First-principles data

compound & symmetry & system & functional & remark & result & measured \\
\hline
MgPb$_{2}$S$_{2}$Se$_{2}$Sn & Cm & 1 + 1 superlattice & PBEsol & doubtful: the gap is so narrow that the bands may be inverted & m$_{e}$* 0.22 m0 & - \\
CHf$_{2}$Zr$_{2}$ & P4mm & 2 + 2 superlattice & r2SCAN & - & atomic volume 19.3 Å³/atom & - \\
Nb$_{2}$NiPt & P2/m & 2 + 2 superlattice & r2SCAN & - & atomic volume 15.2 Å³/atom & - \\
O$_{4}$SnTi & P2/c & 1 + 1 superlattice & PET-OMat-S (machine-learned potential) & - & atomic volume 11.4 Å³/atom & - \\
FeCo3Al2 & P4/mmm & - & LDA & - & magnetic moment per atom 0.83 μB per atom & - \\
CoCu$_{2}$Ta & Pmmn & - & PBEsol & - & near-Fermi-level density of states (DOS, window half-width ≈ 0.4 eV) 0.511 states/eV per atom & - \\
Hf2Zr2RuRh3 & Cm & 2 + 2 superlattice & r2SCAN & - & atomic volume 17.7 Å³/atom & - \\
AgAs$_{2}$CuO$_{2}$Th$_{2}$ & P$\bar{4}$m2 & - & TPSS & - & near-Fermi-level density of states (DOS, window half-width ≈ 0.4 eV) 0.046 states/eV per atom & - \\
AsGd$_{2}$O$_{8}$V & I$\bar{4}$m2 & 1 + 1 superlattice & HSE06 & - & computed bandgap energy 5.05 eV & - \\
CeIrSi & I4$_{1}$md & - & PBEsol & - & atomic volume 19.7 Å³/atom & CeIrSi (P213): volume 20.75 Å³/atom (diffraction) \\
MnNiS$_{2}$ & P$\bar{4}$m2 & - & HSE06 & - & near-Fermi-level density of states (DOS, window half-width ≈ 0.4 eV) 0.303 states/eV per atom & - \\
lanthanum ferrite & Pm$\bar{3}$m & - & PBEsol & - & atomic volume 11.0 Å³/atom & LaFeO3 (Pnma): volume 12.11 Å³/atom (diffraction) \\
AgAl$_{2}$AuS$_{4}$ & P3m1 & 1 + 1 superlattice & PBEsol & - & atomic volume 17.8 Å³/atom & - \\
joséite-B (Bi$_{4}$STe$_{2}$) & - & - & r²SCAN+D3(BJ) & - & atomic volume 32.7 Å³/atom & - \\
KTaO3 & Pm-3m & - & HSE06 & - & reflectance R at λ = 589 nm 12.96 %; real part of the complex refractive index at 589 nm 2.125; extinction coefficient κ (λ = 589 nm) 0.000 & refractive index 2.2256 (single crystal, at 633 nm, refractive index at 1539 nm) \\
AgCo$_{2}$ & I4/mmm & - & WC & - & near-Fermi-level density of states (DOS, window half-width ≈ 0.4 eV) 0.905 states/eV per atom; spin polarisation near the Fermi level -61.39 %; largest atomic spin magnetic moment 1.645 Bohr magnetons; MAE per atom (> 0 for easy axis) -0.046 meV atom⁻¹; MAE density (easy axis if positive) -0.573 MJ/m³; orbital magnetic moment of the most magnetic element 0.080 Bohr magnetons & - \\